First-principles data

rev-vdW-DF2 run on W₂O₃S₃ (Cmm2) finished: volume = 23.3 Å³ per atom
r²SCAN run on NdZn₂Si₂ (neodymium zinc silicide) (I4/mmm), at 8 GPa finished: net moment = 0.68 μB per atom
PW91 run on W-Mo-Cu-Al compound WMoCuAl₅ (P4/mmm) finished: energy of formation = -0.22 eV per atom
LDA run on NaCl-type SnS finished: volume = 23.0 Å³ per atom [experiment: volume = 24.39 Å³/atom (diffraction)]